DFT results

When PtSn2Se6 [#164] is calculated with PBE+D3(BJ), the density is 7.139 g/cm³, the mean distance to the nearest neighbour is 2.661 Å, the lattice constant a is 3.819 Å, the lattice constant c is 16.69 Å and the mean distance from the Se site to its 3 nearest neighbours is 2.662 Å. We ran GGA-PBEsol on Pt2Co3Mo5 [#123] and found that its density of states within about 0.2 eV of the Fermi level is 0.684 states/eV per atom. We ran LDA on Co3Pd3Sb2 [P4mm] (on the lattice of Co3Ni3Sb2) and found that its net magnetic moment is 0.08 μB/atom. When an isolated sheet of Mo3S5Te is calculated with GGA-PBE, the mean distance to the nearest neighbour is 2.369 Å, the height between the outermost atoms is 3.228 Å, the lattice constant a is 5.729 Å and the mean distance from the Mo site to its 5 nearest neighbours is 2.441 Å. When a sheet of SnSe2 (on the lattice of SnS2) is calculated with PBE+D3(BJ), the calculated band gap is 0.53 eV. When Hf2PbBaO6 [#25] ([001] axis strained uniaxially by +2.4%) is calculated with GGA-PBEsol, the longest distance from Ba to its first shell of neighbours is 3.119 Å and the mean transverse strain is -0.572 %. We ran PBE+U on ZrFeKF7 [#63] and found that its formation energy is -3.50 eV/atom. When NbTaLu2O8 [#3] ([100] axis strained uniaxially by -2.25%) is calculated with GGA-PBE (remark: doubtful), the mean electron effective mass is 2.69 m_e. We ran MACE-MPA-0 (machine-learned potential) on SnPb [#166] ((10-10) biaxial strain, ε = -1.5%) and found that its lowest optical phonon at the zone centre (negative if imaginary) is 33.25 cm⁻¹. When SnGaFe6 [#187] is calculated with GGA-PBEsol, the volume is 12.4 Å³/atom. We ran GFN1-xTB (tight binding) on ordered Sn0.3Ge0.3Si0.4 [#44] ((100) biaxial strain, ε = +2.4%) and found that its energy relative to the unstrained cell is 10.63 meV/atom and its mean in-plane stress, positive in tension is 2.615 GPa. When zinc-blende BeS ([001] axis strained uniaxially by -1%) is calculated with PBE0@PBE, the calculated smallest direct gap is 7.514 eV. When an isolated sheet of MoWSe3Te (uniaxial strain εyy = +0.75%, y in-plane and ⊥ shortest lattice vector) is calculated with r²SCAN (remark: doubtful), the electron affinity is 4.12 eV. We ran MACE-MPA-0 (machine-learned potential) on Hg6YLu [#166] and found that its shear modulus (Hill average) is 10.71 GPa, its Young's modulus (Hill average) is 30.24 GPa, its elastic constant C11 is 80.97 GPa, its elastic constant C12 is 48.89 GPa, its elastic constant C13 is 41.75 GPa and its elastic constant C33 is 84.67 GPa. When wurtzite InN [#186] ((0001) biaxial strain, ε = +1.2%) is calculated with GGA-PBEsol (remark: doubtful: so small a gap may close between the k-points), the calculated band gap is 0.02 eV. When unstrained InN (P63mc) is measured, the band gap is 0.7 eV (photoluminescence). When Zr2HfO6 [#164] is calculated with GGA-PBEsol, the volume is 10.7 Å³/atom. When BiIn2Se4 [#126] is calculated with GGA-PBEsol, the calculated smallest direct gap is 1.635 eV. When RbCs5Cl6 [#164] is calculated with GGA-PBEsol, the volume is 40.0 Å³/atom. We ran LDA on SnPd4Te5Se5 [P3m1] (-0.75% uniaxial strain along [1-100]) and found that its density of states within about 0.4 eV of the Fermi level is 0.490 states/eV per atom. We ran SevenNet-l3i5 (machine-learned potential) on YLu [#166] and found that its bulk modulus is 42 GPa. When AlGaIn2S6 [#8] is calculated with r²SCAN, the calculated smallest direct gap is 1.896 eV. We ran EAM (force field) on WMo [Cmmm] (+2% biaxial strain in the (001) plane) and found that its energy relative to the unstrained cell is 18.73 meV/atom and its mean in-plane stress, positive in tension is 9.143 GPa. We ran GGA-PBEsol on AgKCl2 [#164] (remark: without LO-TO splitting) and found that its highest zone-center phonon frequency is 184 cm-1. When TaLaP2Cl2 [#166] is calculated with GGA-PBE, the volume is 23.2 Å³/atom.